Calculated properties

| formula | symmetry | system | theory | remark | result | experiment |
|---|---|---|---|---|---|---|
| Zn2Cd4SeTe5 | Pmm2 | (010) plane strained biaxially by +0.8% | DFT-LDA | - | hole mass (harmonic mean over directions) 0.119 m_e | - |
| Se | P3121 | +3% biaxial strain in the (0001) plane, other dimensions held | r2SCAN+rVV10 | - | hole mass (harmonic mean over directions) 0.453 m_e; energy relative to the unstrained cell 3.629 meV/atom; mean in-plane stress, positive in tension 0.737 GPa | unstrained Se (trigonal, P3121): hole mass = 1.4 m_e (density-of-states) |
| cadmium gallium sulfide (CdGa2S4) | Fd-3m | under uniaxial strain of -2.4% in the [001] direction | r²SCAN | doubtful | hole mass (harmonic mean over directions) 0.704 m_e | unstrained CdGa2S4 (I-4): hole mass = 0.59 m_e (single crystal, 10 K, analysis of measured exciton spectra) |
| AgAlPt3O8 | R3m | -1% biaxial strain in the (0001) plane | GGA-PBE | doubtful | hole mass (harmonic mean over directions) 7.725 m_e | - |
| zinc-blende boron monophosphide | F-43m | - | PBE+D4 | - | hole mass (harmonic mean over directions) 0.281 m_e | - |
| γ-Zn3P2O8 | - | under uniaxial strain of +2% in the [010] direction | GGA-PBEsol | doubtful | hole mass (harmonic mean over directions) 2.342 m_e | - |
| ordered Sn0.125Si0.875C | Cm | (001) plane strained biaxially by +1% | GGA-PBEsol | - | hole mass (harmonic mean over directions) 0.661 m_e; energy relative to the unstrained cell 3.392 meV/atom; mean in-plane stress, positive in tension 4.978 GPa | - |
| ordered Sc0.25Al0.75N | P3m1 | external pressure of 4 GPa | GGA-PBEsol | - | hole mass (harmonic mean over directions) 1.296 m_e | - |
| ScB6N7 | Fmm2 | - | DFT-LDA | - | hole mass (harmonic mean over directions) 1.043 m_e | - |
| Pb2ZrSnO6 | P4mm | - | GGA-PBEsol | - | hole mass (harmonic mean over directions) 0.661 m_e | - |
| ScAl3O6 | Cm | (100) plane strained biaxially by +1.2% | mBJ | - | hole mass (harmonic mean over directions) 5.186 m_e | - |
| CdMnS2 | P-3m1 | - | GGA-PBE | not the ground state; doubtful | hole mass (harmonic mean over directions) 0.642 m_e | - |